Simulation summary

## trigonal BaCaSb4O12 (P-31m, no. 162)
MACE-MPA-0+D3(BJ) (machine-learned potential) results
cell volume per atom: 14.7 Å³/atom

## MgCdZn2O4 (Pm), -0.8% biaxial strain in the (001) plane
SevenNet-l3i5 (machine-learned potential) results
cell volume per atom: 13.3 Å³/atom

## Ba4MgZnAs4 (I222)
PBE results
cell volume per atom: 32.1 Å³/atom

## rhombohedral PbSnSeTe (R3m, no. 160), at 3 gigapascals
LDA results
cell volume per atom: 27.3 Å³/atom

## L12 FePd3, +0.8% (110) biaxial strain
MEAM (force field) results
cell volume per atom: 14.3 Å³/atom

## tetragonal CdHgI4 (P-4m2, no. 115), -2.25% (001) biaxial strain
PBE+D3(BJ) results
cell volume per atom: 39.6 Å³/atom

## monoclinic YGaAl4N6 (Cm, no. 8)
PET-OMat-S (machine-learned potential) results
cell volume per atom: 11.9 Å³/atom

## orthorhombic Zr2GaBi (Amm2, no. 38)
PET-MAD-S 1.6 (machine-learned potential) results
cell volume per atom: 22.1 Å³/atom

## CoNi3Si4 (Pm)
r2SCAN+rVV10 results
cell volume per atom: 11.7 Å³/atom

## rhombohedral HgZnSeTe (R3m, no. 160), -3% (10-10) biaxial strain
Stillinger-Weber (force field) results
cell volume per atom: 27.4 Å³/atom

## Y3Sc4N7 (C2/m), -2.4% biaxial strain in the (001) plane
PET-OMat-S+D3(BJ) (machine-learned potential) results
cell volume per atom: 12.1 Å³/atom

## hexagonal CuCd4As3 (P-6m2, no. 187), at 3 gigapascals
PBEsol results
cell volume per atom: 20.3 Å³/atom

## In4TeSe2S (P3m1), P3m1 order with 0% unlike pairs
PET-OMat-S+D3(BJ) (machine-learned potential) results
cell volume per atom: 30.1 Å³/atom

## orthorhombic WSnSi (Cmcm, no. 63)
LDA results
cell volume per atom: 16.1 Å³/atom

## 4H-Ge (P63/mmc, no. 194), at 3 gigapascals
SevenNet-0 (machine-learned potential) results
cell volume per atom: 22.5 Å³/atom
measured: Ge (Fd-3m) at ambient pressure: volume = 22.64 Å³/atom (298 K, diffraction)

## cubic Na2PdI6 (Fm-3m, no. 225)
r²SCAN results
cell volume per atom: 37.7 Å³/atom

## trigonal ZrSi3O8 (P3m1, no. 156)
PBE+U results
cell volume per atom: 20.4 Å³/atom

## rhombohedral GaAlAsSb (R3m, no. 160)
PBE+D3 results
cell volume per atom: 26.1 Å³/atom

## orthorhombic MgCl2 (Pnnm, no. 58)
LDA results
cell volume per atom: 20.3 Å³/atom
measured: MgCl2 (P-3m1): volume = 22.68 Å³/atom (diffraction)

## W2SSe2Te (P3m1), P3m1 order with 9% unlike pairs
SevenNet-l3i5+D3(BJ) (machine-learned potential) results
cell volume per atom: 20.2 Å³/atom

## orthorhombic SnTe (Pnma, no. 62)
rVV10 results
cell volume per atom: 34.1 Å³/atom
measured: SnTe (Fm-3m): volume = 31.55 Å³/atom (diffraction)

## trigonal MnPdTe2 (P-3m1, no. 164), -0.5% uniaxial deformation along [0001]
PBEsol results
cell volume per atom: 21.0 Å³/atom

## rhombohedral MgHgS2 (R3m, no. 160), -1.6% uniaxial deformation along [11-20]
PET-MAD-S 1.6 (machine-learned potential) results
cell volume per atom: 24.3 Å³/atom

## cubic AgI (F-43m, no. 216), -3% (001) biaxial strain
GFN1-xTB (tight binding) results
cell volume per atom: 35.4 Å³/atom
measured: unstrained AgI (F-43m): volume = 34.31 Å³/atom (diffraction)

## Au3Ag3Sn2 (Amm2), -3.6% biaxial strain in the (001) plane
MACE-MPA-0 (machine-learned potential) results
cell volume per atom: 19.3 Å³/atom

## Ba2ZrTiO6 (Fm-3m), +0.8% biaxial strain in the (110) plane
PBEsol results
cell volume per atom: 13.7 Å³/atom

## Mg3Cd3Zn2O8 (Pmm2), +1.5% biaxial strain in the (001) plane
r²SCAN results
cell volume per atom: 11.1 Å³/atom

## tetragonal Sr2ZrSnO6 (I4/m, no. 87)
PET-MAD-S 1.6 (machine-learned potential) results
cell volume per atom: 13.6 Å³/atom

## orthorhombic ZrTiSi2 (Pmmm, no. 47), at 4 gigapascals
PBEsol results
cell volume per atom: 15.4 Å³/atom

## monoclinic Al3As2Sb (Cm, no. 8), +1% (001) biaxial strain
PBEsol results
cell volume per atom: 25.2 Å³/atom

## cubic Cd (Fm-3m, no. 225), at 8 gigapascals
PBEsol+D3(BJ) results
cell volume per atom: 18.0 Å³/atom
measured: Cd (P63/mmc) at ambient pressure: volume = 21.59 Å³/atom (diffraction)

## BaTeSe (Fmmm), -0.5% biaxial strain in the (010) plane
PET-OMat-S (machine-learned potential) results
cell volume per atom: 36.2 Å³/atom